{"compound": "CaAuAs", "space_group": "P63mc", "system": "(11-20) surface, 6.6 Å film", "method": "HISS", "ionization energy [eV]": 4.95}
{"compound": "ZnSeF", "space_group": "C2", "system": "(100) surface, 6.8 Å film", "method": "r2SCAN meta-GGA", "ionization energy [eV]": 6.65}
{"compound": "Be1 Se4 Zn3(11-20) surface", "space_group": "R3m", "system": "5.8 Å slab", "method": "r2SCAN meta-GGA", "ionization energy [eV]": 6.04}
{"compound": "Ge1 Na1 Sb1(10-10) surface", "space_group": "P6_3mc", "system": "3.5 Å slab", "method": "DFT-LDA", "ionization energy [eV]": 4.58}
{"compound": "Bi1 Cs1 Na2(110) surface", "space_group": "Fm-3m", "system": "5.7 Å slab", "method": "r2SCAN meta-GGA", "ionization energy [eV]": 2.05}
{"compound": "Ag2 Se3 Sn1(010) surface", "space_group": "Fdd2", "system": "12.8 Å slab", "method": "r2SCAN meta-GGA", "ionization energy [eV]": 5.44}
{"compound": "ordered Hf0.5Ti0.5PtSe4", "system": "substitutional niobium impurity at the platinum site (site 1 of 2) in a sheet, substitution level 1/4", "method": "DFT (PBEsol)", "ionization energy [eV]": 5.02}
{"compound": "ordered Ba0.5Sr0.5Te(110) surface", "space_group": "P4/mmm", "system": "10.2 Å slab", "method": "DFT (PBEsol)", "ionization energy [eV]": 4.32}
{"compound": "AgInSe2", "space_group": "Pna21", "system": "(100) surface, 14.6 Å film", "method": "HISS", "ionization energy [eV]": 6.45}
{"compound": "Mg1 Pb2 Se5 Sn2(100) surface", "space_group": "Imm2", "system": "8.3 Å slab", "method": "HSE06 hybrid DFT", "ionization energy [eV]": 4.74}
{"compound": "Ba1 Cr1 F8 Sr2(110) surface", "space_group": "P-1", "system": "3.5 Å slab", "method": "DFT (PBEsol)", "ionization energy [eV]": 4.59}
{"compound": "Fe1 O6 Pd2", "system": "neutral palladium antisite on the iron site in a sheet, 36-atom simulation cell", "method": "HSE06 hybrid DFT", "remark": "doubtful: the run may have ended in a false, metastable or unconverged electronic or spin state", "ionization energy [eV]": 9.09}
{"compound": "ScInS3", "system": "neutral S vacancy (next to 2 In and 1 Sc) in a sheet, 20-atom cell", "method": "DFT (PBEsol)", "remark": "doubtful", "ionization energy [eV]": 6.28}
{"compound": "orthorhombic GeS", "space_group": "Pnma", "system": "sheet, 2 layers", "method": "rev-vdW-DF2", "ionization energy [eV]": 5.09, "experiment": "GeS (orthorhombic (GeS-type, Pnma)): ionisation energy = 5.7 eV (photoemission)"}
{"compound": "In1 Te1(101) surface", "space_group": "I4/mcm", "system": "8.1 Å slab", "method": "DFT (PBEsol)", "ionization energy [eV]": 4.28}
{"compound": "CdZn2SeTe2", "space_group": "I-4m2", "system": "(100) surface, 8.6 Å film", "method": "DFT (PBEsol)", "ionization energy [eV]": 5.19}
{"compound": "ordered Sn0.6Ge0.4SSe", "space_group": "Cm", "system": "nanosheet, N = 2 layers", "method": "rVV10", "remark": "doubtful", "ionization energy [eV]": 5.86}
{"compound": "As2 Ni1 Y2(11-20) surface", "space_group": "P6_3/mmc", "system": "6.1 Å slab", "method": "HSE06 hybrid DFT", "ionization energy [eV]": 4.06}
{"compound": "ZnGaAsS", "space_group": "R3m", "system": "(11-20) surface, 17.6 Å film", "method": "SG4", "ionization energy [eV]": 5.09}
{"compound": "ordered In0.75Al0.25Sb(11-20) surface", "space_group": "P3m1", "system": "9.1 Å slab", "method": "MS-B86bl", "ionization energy [eV]": 4.81}
{"compound": "CsCuBr3", "space_group": "I4/mmm", "system": "(100) surface, 7.3 Å film", "method": "r2SCAN meta-GGA", "ionization energy [eV]": 6.38}
{"compound": "W3MoS4Te4", "space_group": "Cm", "system": "sheet, 2 layers", "method": "r2SCAN+rVV10", "ionization energy [eV]": 5.20}
{"compound": "Cs3H2F", "space_group": "Immm", "system": "(001) surface, 6.5 Å film", "method": "BLYP", "ionization energy [eV]": 2.29}
{"compound": "Mg1 O4 Ru1", "system": "(001)-oriented slab, thickness ≈ 8 Å, indexed as {101} in the underlying tetragonal cell, S substituted for the outermost O", "method": "HSE06 hybrid DFT", "remark": "doubtful", "ionization energy [eV]": 6.77}